PdNi2In3 in R3m (at 4 GPa) was studied in PBEsol, where its density of states within about 0.2 eV of the Fermi level equals 0.557 states/eV per atom.

hexagonal LiFeN in P6₃mc, #186 (ε_[0001] = -0.75%, uniaxial) was studied in PBEsol, where its energy relative to the unstrained cell equals 0.239 meV/atom and its uniaxial stress, positive in tension equals -0.718 GPa.

Within PET-MAD-S 1.6 (machine-learned potential), rhombohedral CdZnSeTe in R3m, #160 (ε_[1-100] = +0.5%, uniaxial) (remark: without LO-TO splitting) is found to have a top optical phonon of 203 cm⁻¹.

Within PBEsol, NiHfO3 in R3c is found to have a net moment of 0.00 μB per atom.

Within r2SCAN, orthorhombic In₃Pb in Cmmm, #65 is found to have a volume of 27.6 Å³ per atom.

orthorhombic La₂MnSbO₇ in Imma, #74 was studied in PBE+U, where its largest spin moment on one atom equals 3.970 μB.

Within HSE06@PBE, monoclinic SiGe in Pm, #6 (ε_[010] = -1.6%, uniaxial) is found to have a theoretical band gap of 0.69 eV. When Si0.5Ge0.5 (alloy, amorphous) is measured, the optical gap is 1.43 eV (film, hydrogenated a-Si,Ge:H, about 50 at.% Ge, magnetron sputtered, Tauc plot).

Within PBE, rhombohedral NiCoO₂ in R-3m, #166 (same cell size and shape as PtCoO₂) (remark: doubtful) is found to have a density of states within about 0.2 eV of the Fermi level of 0.805 states/eV per atom and a spin polarisation near the Fermi level of -32.39 %.

Within LDA, Ga4AlAs5 in I-4m2 is found to have a bulk modulus of 74 GPa.

Within PET-OMat-S (machine-learned potential), hexagonal K₂PbZnAs₂ in P-6m2, #187 is found to have an energy of formation of -0.24 eV per atom.

monoclinic GaAl₅PAs₅ in Cm, #8 was studied in r2SCAN, where its density equals 3.765 g/cm³, its mean distance to the nearest neighbour equals 2.429 Å, its lattice constant a equals 17.38 Å, its lattice constant b equals 3.989 Å, its lattice constant c equals 7.977 Å and its β of the conventional cell equals 103.3 °.

Within PBE0@PBE, cubic BaZrO₃ (+2.4% equibiaxial strain in (110)) is found to have a theoretical band gap of 5.41 eV. In experiments on unstrained BaZrO3 (cubic perovskite, Pm-3m), the band gap is 4.8 eV (powder, UV-visible spectroscopy).

YTiGe in P4/nmm (+2.4% biaxial strain in the (001) plane, other dimensions held) was studied in PBEsol, where its density of states within about 0.2 eV of the Fermi level equals 1.059 states/eV per atom, its energy relative to the unstrained cell equals 14.56 meV/atom and its mean in-plane stress, positive in tension equals 5.012 GPa.

cubic SnGe in F-43m, #216 was studied in GFN1-xTB (tight binding), where its volume equals 28.3 Å³ per atom.

Within r2SCAN, Ca4PSbO in Cmcm (Amm2 order with 78% unlike pairs) is found to have a theoretical band gap of 1.38 eV.

tetragonal RuAl₂ in I4/mmm, #139 (+0.5% equibiaxial strain in (001)) was studied in mBJ, where its theoretical band gap equals 0.00 eV. Experimentally, unstrained RuAl2 (Fddd) has a band gap of 0.3 eV (polycrystal, 95% dense, Arrhenius fit of resistivity above 500 K).